According to PET-OMat-S+D3(BJ) (machine-learned potential), cubic HgTe (space group F4̄3m) has a volume of 35.2 Å³/atom. In experiments on it, the volume is 34.01 Å³/atom (diffraction).

At the LDA level, monoclinic AlIn₃Sb₃As (space group Cm) (-1.5% uniaxial strain along [100]) shows a calculated band-gap energy of 0.00 eV.

According to r2SCAN, Ta6SeS (space group Pm-3) has a density of states within about 0.4 eV of the Fermi energy of 0.455 states/eV per atom and a maximum phonon frequency at Γ (simulation cell) of 253.1 cm^-1.

At the HSE12 level, tetragonal AlB₂N₃ (space group I4̄m2) (+2.25% biaxial strain in the (110) plane, other dimensions held) shows a calculated smallest direct gap of 5.412 eV.

At the PET-MAD-S 1.6 (machine-learned potential) level, hexagonal Rh₆BaSi₄ (space group P6̄m2) shows a compression modulus of 174 GPa.

At the r2SCAN level, trigonal HgHfSe₂ (space group P3m1) (on the lattice of HfHgS2) (remark: doubtful) shows a calculated smallest direct gap of 0.501 eV.

At the SevenNet-l3i5 (machine-learned potential) level, rhombohedral Mn₃Nb₂Si (space group R3̄m) shows a volume of 13.4 Å³/atom.

At the LDA (VWN) level, Zr5Co (space group P4/mmm) shows a density of states within about 0.2 eV of the Fermi energy of 1.121 states/eV per atom.

According to LDA, tetragonal Ni₂AuW (space group I4̄m2) has a volume of 12.9 Å³/atom.

At the GW (G₀W₀@r2SCAN) level, hexagonal ZnTe (space group P6₄22) (-2.4% uniaxial strain along [1-100]) shows a calculated smallest direct gap of 1.598 eV. Measurements on unstrained ZnTe (F-43m) find a band gap of 2.26 eV (bulk).

At the r2SCAN+rVV10 level, trigonal Bi₄SnS₇ (space group P3̄m1) (+1.2% uniaxial strain along [11-20]) shows a volume of 25.9 Å³/atom.

At the sX-LDA level, orthorhombic Al₅Sb₃Te₃ (space group Pmm2) shows a calculated smallest direct gap of 1.164 eV.

According to r2SCAN0, monoclinic WV₂O₈ (space group Cm) has a calculated smallest direct gap of 4.012 eV.

At the GW (G₀W₀@PBE) level, trigonal SnCaF₆ (space group P312) shows a calculated smallest direct gap of 9.829 eV.

According to rMGGAC, trigonal PbMg₂S₃ (space group P3̄m1) has a direction-averaged hole mass mh (harmonic mean) of 0.469 m₀.

According to r2SCAN, tetragonal AlCaSr (space group P4/nmm) has a min. optical phonon freq. at Γ (imag. as negative) of 75.39 cm^-1.